First-principles data

Formula, Symmetry, System, experiment, Theory, Result
orthorhombic C5H6IN3O2, P212121, at p = 2 GPa, "C5H6IN3O2 (P212121) at ambient pressure: volume 12.28 Å³/atom (173 K, diffraction)", HSE06+D3(BJ), volume 10.8 Å³/atom
CoPdO3, R-3, -, -, PBEsol, density of states within about 0.4 eV of the Fermi level 0.648 states/eV per atom
Ta3Cu2, I4/mmm, -, -, HSE06, density of states within about 0.2 eV of the Fermi level 0.432 states/eV per atom
trigonal ZrP2O6H2, P-3m1, +0.8% biaxial strain parallel to (0001), -, r2SCANh, calculated smallest direct gap 5.784 eV
monoclinic Ru2Nb2C3, C2/m, -, -, r2SCAN, volume 11.9 Å³/atom
PbSiO3, Amm2, -, -, r2SCAN, electron effective mass 0.24 m_e
CuFeS2, I-4, +3% uniaxial strain along [001], -, PBEsol, magnetic moment 0.00 μB/atom
K2TlAs, Amm2, -, -, SevenNet-0 (machine-learned potential), volume 37.6 Å³/atom